First-principles data

* zirconium germanate in Cmmm: r2SCAN cell volume per atom 11.1 Å³ per atom [experiment: ZrGeO4 (I41/a): volume = 10.41 Å³/atom (diffraction)]
* PtSn4 in Ccce, (001) surface, 6.5 Å film: LDA calculated E_gap 0.00 eV [experiment: bulk PtSn4 (orthorhombic PtSn4 type, Ccce): band gap = 0 eV (metallic, no gap)]
* GaAlPSb in R3m, (11-20) facet, 6.1 Å film: PBEsol γ_surf 0.69 J/m²
* tin carbide in I-4m2, Ga dopant on a Sn site, under -1.5% of biaxial strain in the (001) plane, 1 in 16: PBEsol (remark: doubtful) average distance from the dopant site to its 4 nearest neighbors 2.059 angstrom
* In2Ga2AlP5 in Cm: SevenNet-l3i5 (machine-learned potential) bulk modulus K 64 GPa
* GaAl5P5As in Cm: MS2 (remark: doubtful: it includes the strain energy of another functional's geometry) formation energy from the elements -0.68 eV atom⁻¹
* titanium monosilicide in Fm-3m, (1 1 0) facet, 5.4 Å film: PBE average nearest-neighbor distance ⟨dNN⟩ 2.506 angstrom, separation of the film's two opposite outermost atomic planes 4.000 angstrom, minimum nearest-neighbour distance 2.449 angstrom
* Ti2N2FBr, neutral N vacancy (site 2 of 2) in a sheet, 24-atom cell, from the pure elements: LDA (remark: doubtful: it includes the strain energy of another functional's geometry) formation energy 2.70 eV
* beta-CdH2O2, free-standing 2D crystal, 3 layers: optB88-vdW conduction band minimum below the vacuum level 2.66 eV
* FeB-type YNi in Pnma, (001) surface, 11.0 Å film: PBE γ_surf 1.27 J/m²
* RhNiAl2 in P4/mmm: MACE-MPA-0 (machine-learned potential) formation energy from the elements -0.87 eV atom⁻¹
* BiSbScFeO6 in R3: LDA formation energy from the elements -1.96 eV atom⁻¹
* BeZrB in P-6m2, (11-20) surface, 6.8 Å film: LDA (remark: doubtful: it includes the strain energy of another functional's geometry) γ_surf 3.23 J/m²
* Hf3ScGa2Al2 in C2/m: MACE-MPA-0 (machine-learned potential) aggregate shear-wave velocity VS 2.657 km s⁻¹, Debye temperature (elastic) 331.9 K
* Lu4S5O in C2, As dopant on a S site (site 3 of 3), 20% As: mBJ net magnetic moment of the simulation cell (spin only) 1 Bohr magnetons, maximum atom-resolved spin moment 0.374 Bohr magnetons
* zinc-blende SiGe in F-43m, (110) surface, 5.9 Å film, hydrogen-capped: AM05 valence band maximum below the vacuum level 4.58 eV
* silica in Pna2_1, (0 1 0) facet, 10.7 Å film: PBE+D3 (remark: doubtful: it includes the strain energy of another functional's geometry) γ_surf 1.88 J/m² [experiment: SiO2 (phase not stated): mean surface energy = 0.287 J/m²]
* cubic SrSnO3 in Pm-3m: MACE-MPA-0+D3(BJ) (machine-learned potential) cell volume per atom 13.6 Å³ per atom [experiment: SrSnO3 (Pnma): volume = 13.07 Å³/atom (diffraction)]
* Sb4SSe2Te3, neutral Sb-site vacancy (next to 2 S, 3 Se and 1 Te) in a sheet, 20-atom cell, from the pure elements: PBEsol (remark: doubtful) formation energy 1.91 eV
* In2Ga3Sb5 in Imm2: PBEsol formation energy from the elements -0.09 eV atom⁻¹
* Ni4GeSi3 in R3, Al dopant on a Ge site, 1 in 4: r2SCAN ΔE_sub -1.72 eV
* TaSiC2 in R3m: optB88-vdW (remark: doubtful: it includes the strain energy of another functional's geometry) formation energy from the elements -0.02 eV atom⁻¹
* bismuth(III) selenide in Pnma, (0 1 0) facet, 6.2 Å film: LDA (remark: doubtful: it includes the strain energy of another functional's geometry) γ_surf 0.64 J/m²
* Ge2BiSbTe5 in Cm: LDA (remark: doubtful: it includes the strain energy of another functional's geometry) formation energy from the elements -0.06 eV atom⁻¹